First-principles data

orthorhombic ordered Mg0.5Zn0.5S0.5Se0.25Te0.25 [Pmm2, orthorhombic], superlattice, 1/1 stacking / hybrid DFT (HSE06) / density 3.830 g/cm³ / mean distance to the nearest neighbour 2.457 Å / lattice constant a 4.076 Å / lattice constant b 4.135 Å / lattice constant c 11.58 Å / mean distance from Zn to its 4 nearest neighbours 2.477 Å
tetragonal ordered Zr0.5Hf0.5O2 [I41/a, tetragonal] / DFT (r2SCAN) / density 8.302 g/cm³ / mean distance to the nearest neighbour 2.052 Å / lattice constant a 5.066 Å / lattice constant c 10.40 Å / mean distance from Hf to its 4 nearest neighbours 2.046 Å
CrB-type VB [Cmcm, orthorhombic] / DFT (r2SCAN) / density 5.703 g/cm³ / mean distance to the nearest neighbour 2.007 Å / lattice constant a 3.033 Å / lattice constant b 8.011 Å / lattice constant c 2.959 Å / mean distance from V to its 7 nearest neighbours 2.251 Å [expt.: density 5.44 g/cm³ (CrB type, pycnometry), a = 3.062, b = 8.05, c = 2.973 Å (295 K, diffraction, on the paper's own axes)]
monoclinic ordered HfV2As0.5P0.5 [C2/m, monoclinic], superlattice, 2/2 stacking / DFT (r2SCAN) / density 9.035 g/cm³ / mean distance to the nearest neighbour 2.484 Å / lattice constant a 9.615 Å / lattice constant b 3.378 Å / lattice constant c 15.09 Å / β of the conventional cell 90.04 °
trigonal HfTiNi3CuGa2 [P3m1, trigonal], superlattice, 1/1 stacking / DFT (r2SCAN) / density 9.139 g/cm³ / mean distance to the nearest neighbour 2.459 Å / lattice constant a 4.035 Å / lattice constant c 7.801 Å / mean distance from Hf to its 14 nearest neighbours 2.845 Å / mean distance from Ti to its 14 nearest neighbours 2.788 Å
orthorhombic Ca4Pt4AlCd [Pmmn, orthorhombic], superlattice, 2/2 stacking / DFT (r2SCAN) / density 8.192 g/cm³ / mean distance to the nearest neighbour 2.784 Å / lattice constant a 4.235 Å / lattice constant b 8.824 Å / lattice constant c 11.72 Å / mean distance from Al to its 4 nearest neighbours 2.550 Å
monoclinic Ta4Al3Si3 [P2/c, monoclinic], superlattice, 2/2 stacking / DFT (r2SCAN) / density 9.442 g/cm³ / mean distance to the nearest neighbour 2.622 Å / lattice constant a 6.214 Å / lattice constant b 7.422 Å / lattice constant c 9.164 Å / β of the conventional cell 132.3 °
monoclinic AgRuRh2Co2 [Pm, monoclinic], superlattice, 2/2 stacking / DFT-PBEsol / density 11.26 g/cm³ / mean distance to the nearest neighbour 2.536 Å / lattice constant a 7.350 Å / lattice constant b 2.661 Å / lattice constant c 8.034 Å / β of the conventional cell 90.50 °
monoclinic CuPtAl3 [P2/c, monoclinic], superlattice, 2/2 stacking / DFT (r2SCAN) / density 7.333 g/cm³ / mean distance to the nearest neighbour 2.474 Å / lattice constant a 5.036 Å / lattice constant b 8.390 Å / lattice constant c 7.280 Å / β of the conventional cell 90.22 °
NaAgCd2In2S6 [Pm], 1 + 1 superlattice / hybrid DFT (HSE06) / density 4.181 g/cm³ / mean distance to the nearest neighbour 2.491 Å / lattice constant a 6.009 Å / lattice constant b 4.101 Å / lattice constant c 12.53 Å / β of the conventional cell 90.02 °
monoclinic Li3AgH4Se2S2 [P2, monoclinic], superlattice, 2/2 stacking / hybrid DFT (HSE06) / density 2.774 g/cm³ / mean distance to the nearest neighbour 1.789 Å / lattice constant a 5.818 Å / lattice constant b 5.789 Å / lattice constant c 12.62 Å / β of the conventional cell 92.09 °
tetragonal NiCuSn4 [P4/mmm, tetragonal] / DFT (r2SCAN) / density 7.821 g/cm³ / mean distance to the nearest neighbour 2.726 Å / lattice constant a 4.464 Å / lattice constant c 6.361 Å / mean distance from Cu to its 8 nearest neighbours 2.762 Å